Calculated properties

Q: What does GLLB-SC give for TeSe in P1 (+0.5% uniaxial strain along [100]) (remark: doubtful: the step to a band edge, which was taken from another method's bands, may not hold here)?
A: The theoretical Eg (direct) is 1.492 eV.
Experiment gives unstrained Se0.5Te0.5 (alloy, P3121) an optical gap of 0.75 eV (approximate, nominal composition, optical absorption).

Q: What does AM05 give for Cu₂InCd₃Mg₂ in C222, No. 21?
A: The electronic density of states near the Fermi level (within about 0.2 eV) is 0.316 states/eV per atom.

Q: What does PBEsol+SOC give for SnCoIrMn in F4̄3m, No. 216?
A: The electronic density of states near the Fermi level (within about 0.2 eV) is 0.299 states/eV per atom, the largest local magnetic moment (spin contribution) is 3.432 μB and the maximum on-site orbital magnetic moment (absolute value) is 0.053 μB.

Task: estimate the PET-OMat-S (machine-learned potential) result for Fe3Pt12Al in P4/mmm (remark: not the ground state).
Answer: lowest q = 0 optical phonon frequency ν_opt (minus sign if imaginary) 43.51 cm⁻¹

Task: estimate the r2SCAN meta-GGA result for Bi₂Fr₉Sb in Immm, No. 71.
Answer: V/N 54.4 Å3/atom

Task: estimate the MACE-MPA-0 (machine-learned potential) result for Cu₈CoTi₇ in Pmm2, No. 25.
Answer: bulk modulus 137 GPa

Q: What does GGA-PBEsol give for Ti₃PbO₇ in P2₁/m, No. 11 (-1.5% uniaxial strain along [010])?
A: The ΔE vs. the undeformed cell is 1.905 meV per atom and the uniaxial tensile stress (negative in compression) is -3.276 GPa.

Q: What does PET-MAD-S 1.6 (machine-learned potential) give for Rb2NaZnF6 in Fm-3m?
A: The lowest q = 0 optical phonon frequency ν_opt (minus sign if imaginary) is 90.61 cm⁻¹.

Task: estimate the r2SCAN meta-GGA result for TiMo3 in R-3m (-1.5% biaxial strain in the (11-20) plane).
Answer: theoretical band gap Eg 0.00 eV

Q: What does HSE06 hybrid DFT give for Cu₂B₂S₃Se in Pc, No. 7 (+1.5% uniaxial strain along [100])?
A: The theoretical band gap Eg is 2.63 eV.

Task: estimate the HSE12 result for PbHOBr in P6₃mc, No. 186.
Answer: theoretical Eg (direct) 4.281 eV

Task: estimate the N12 result for Ag12CuIn3 in P4/mmm (remark: doubtful: it includes the strain energy of another functional's geometry).
Answer: E_f -0.03 eV/atom

Q: What does PBEsol+SOC give for hexagonal NiCsF₃ in P6₃/mmc, No. 194 (spins ferromagnetic)?
A: The largest local magnetic moment (spin contribution) is 1.626 μB and the maximum on-site orbital magnetic moment (absolute value) is 0.140 μB.
In experiments on NiCsF3 (P63/mmc), the ordered moment is 2.26 μB (for Ni, neutron diffraction).

Q: What does PET-MAD-S 1.6+D3(BJ) (machine-learned potential) give for Na4ZnP2 in R-3m (remark: without LO-TO splitting)?
A: The highest Γ-point phonon frequency is 440 cm⁻¹.

Task: estimate the HSE06 hybrid DFT result for CrGaF6 in P3.
Answer: ρ 3.982 g/cc, mean nearest-neighbour distance 1.900 angstrom, length of lattice vector a 5.083 angstrom and unit cell dimension c 13.18 angstrom

Task: estimate the r2SCAN meta-GGA result for V₅Nb in P3̄m1, No. 164 (-2% uniaxial strain along [0001]).
Answer: length of lattice vector a 4.344 angstrom, unit cell dimension c 5.161 angstrom, ρ 6.844 g/cc, mean nearest-neighbour distance 2.510 angstrom, minimum distance from Nb to its nearest neighbors 2.580 angstrom and longest Nb–neighbour distance in the first coordination sphere 2.665 angstrom